| formula | space group | case | method | remark | result | experimental value |
|---|---|---|---|---|---|---|
| scheelite-type SrMoO4 | I41/a | Ce substituting for Sr, 1 in 4 | mTASK | - | M_tot per cell 2 μB; maximum site-projected spin moment 0.933 μB | - |
| Sc10BC | No. 12 | - | DFT (PBEsol) | - | ΔH_f -0.08 eV per atom | - |
| Y3UBi4 | No. 221 | - | r2SCAN meta-GGA | - | electronic density of states near the Fermi level (within about 0.4 eV) 0.493 states/eV per atom; spin polarization P close to the Fermi level 77.72 %; isotropic shear modulus μ (Hill approximation) 34.59 GPa; VRH Young's modulus 86.23 GPa; maximum site-projected spin moment 2.682 μB; alloy formation enthalpy from the Fm-3m parent compounds UBi and YBi 8.631 meV/atom | - |
| Au3Sn2Sb | - | (110) thin film, film thickness ~13 Å, plane indexed on the ordered lattice, Ge replacing the outermost Sn atoms | HSE06 hybrid DFT | - | calculated E_g 0.00 eV | - |
| reidite (ZrSiO4) | - | iridium incorporated on the zirconium sublattice, 1 in every 8 substituted | r2SCAN meta-GGA | - | cell parameter a 4.728 Å; cell length c 10.60 Å; volumetric strain based on volume per atom 0.206 % | - |
| ordered Sn0.75Ge0.25Se(1 1 0) slab | No. 13 | thickness t = 10.5 Å | HISS | - | electron affinity (EA) 3.50 eV | - |
| K2Ag2ZrS4 | No. 21 | - | DFT (PBEsol) | - | electron effective mass m* 0.39 m0 | - |
| Cs2SnCl6 | No. 164 | neutral tin self-interstitial, 27 atoms per supercell | HISS | - | calculated widest gap in the density of states around E_F 3.199 eV; calculated energy separation between the highest filled and lowest empty states 3.199 eV | undoped Cs2SnCl6 (Fm-3m): optical gap = 4.39 eV (powder, UV-vis absorption edge) |
| Ca2MgPt7P3 | I-4m2 | neutral Pt vacancy (site 2 of 4), 26-atom cell | r2SCAN meta-GGA | - | average displacement of first-nearest-neighbor atoms away from the defect site 0.029 Å; maximum atomic displacement in the host lattice 0.048 Å | - |
| Ca2Pt6Pd2P | No. 8 | gold incorporated on the platinum sublattice (8-fold site), 1 in every 18 substituted | DFT (PBEsol) | - | electronic density of states near the Fermi level (within about 0.4 eV) 0.486 states/eV per atom | - |
| InAu2Sb | No. 166 | - | r2SCAN meta-GGA | - | ΔH_f -0.10 eV per atom | - |
| Sb2Se2S | No. 12 | - | rev-vdW-DF2 | - | isotropic shear modulus μ (Hill approximation) 23.92 GPa; VRH Young's modulus 59.38 GPa; Poisson's ratio (Voigt–Reuss–Hill average) 0.241 | - |
| RhPt3Pd3 | No. 148 | - | DFT (PBEsol) | - | bulk modulus K 252 GPa | - |
| SrPtAl6 | P4/mmm | Ag substituting for Pt, 1 in 4 | r2SCAN+SOC | - | substitution energy E_sub 2.83 eV | - |
| Ca3Au8Si3 | P-1 | Cu substituting for Au (site 4 of 4), 1 in 16 | r2SCAN meta-GGA | - | electronic density of states near the Fermi level (within about 0.4 eV) 0.345 states/eV per atom | - |
| Si2CN4 | No. 7 | vanadium incorporated on the silicon sublattice, 1 in every 8 substituted | SevenNet-l3i5 (machine-learned potential) | - | substitution energy E_sub 1.62 eV | - |
| GaAlSSe2(0 1 0) slab | No. 9 | thickness t = 5.7 Å | PBEsol+D3(BJ) | - | electron affinity (EA) 4.05 eV | - |
| ordered Ta0.5Nb0.5WCo6 | No. 25 | neutral cobalt vacancy (site 2 of 8), 32 atoms per supercell | r2SCAN+rVV10 | - | electronic density of states near the Fermi level (within about 0.4 eV) 0.621 states/eV per atom; spin polarization P close to the Fermi level -19.75 %; M_tot per cell 10.54 μB; maximum site-projected spin moment 1.067 μB | - |
| Ag2SiS3 | No. 14 | - | HSE06 hybrid DFT | - | calculated widest gap in the density of states around E_F 2.533 eV; calculated energy separation between the highest filled and lowest empty states 2.533 eV | - |
| Ba3WO6 | C2/m | (010) surface, 9.1 Å film | DFT (PBEsol) | - | surface energy 0.85 J m⁻² | - |
| ordered In0.2Ga0.8As0.4Sb0.6 | No. 160 | germanium incorporated on the antimony sublattice (site 3 of 3), 1 in every 9 substituted | r2SCAN+SOC | doubtful: it includes the strain energy of another functional's geometry | substitution energy E_sub 0.68 eV | - |
| CrRuIrGa(1 1 0) slab | No. 216 | thickness t = 8.4 Å | DFT-LDA | not the ground state | work function 4.93 eV | - |
| Li2HgBr4 | No. 111 | indium incorporated on the mercury sublattice, 1 in every 4 substituted | DFT (PBEsol) | - | substitution energy E_sub -0.15 eV | - |
| ScRuIn | - | (10-10) thin film, ~11 Å thick, indexed on the ordered crystal's axes | DFT (PBEsol) | - | cell parameter a 3.305 Å; b-axis length 7.564 Å; average distance from each atom to its closest neighbor 2.700 Å; separation of the outermost nuclei along the surface normal 9.661 Å | - |
| CaNiAgGe | No. 129 | gallium incorporated on the germanium sublattice, 1 in every 8 substituted | PBEsol+DMFT | - | largest long-lived d-shell local moment in the paramagnetic state 0.076 μB; largest instantaneous d-shell magnetic moment 0.978 μB | - |
| Pb4SSe2Te | P4/mmm | - | r2SCAN meta-GGA | - | calculated E_g^dir 0.387 eV | - |
| HfPo(0 0 1) slab | No. 225 | thickness t = 8.9 Å | PBEsol+SOC | doubtful: it includes the strain energy of another functional's geometry | surface energy 0.35 J m⁻² | - |
| HfZr3Se6Te2 | P3m1 | S substituting for Se (site 2 of 6), 1 in 24 | optB88-vdW | - | electronic density of states near the Fermi level (within about 0.4 eV) 0.194 states/eV per atom | - |
| RuCu8 | No. 139 | - | MACE-MPA-0 (machine-learned potential) | - | C44 88.76 GPa; highest Γ-point phonon frequency of the simulation cell 211.2 cm-1; Poisson's ratio (Voigt–Reuss–Hill average) 0.339; isotropic aggregate V_P 4.847 km s⁻¹; v_t (polycrystal) 2.394 km s⁻¹; Debye temperature (elastic) 346.6 K | - |
| RbVSe2 | No. 70 | neutral rubidium vacancy, 32 atoms per supercell | DFT (PBEsol) | - | average displacement of first-nearest-neighbor atoms away from the defect site 0.026 Å; maximum atomic displacement in the host lattice 0.165 Å | - |
| NbMnIrAl(1 1 0) slab | No. 216 | thickness t = 10.7 Å | DFT (PBEsol) | - | average distance from each atom to its closest neighbor 2.583 Å; slab thickness d between the centres of the outermost atoms 8.796 Å; shortest interatomic distance 2.526 Å | - |
| IrPd3Al4 | R3 | In substituting for Al (next to 6 Al, 2 Ir and 5 Pd), 1 in 16 | OFR2 | doubtful: it includes the strain energy of another functional's geometry | substitution energy E_sub 1.27 eV | - |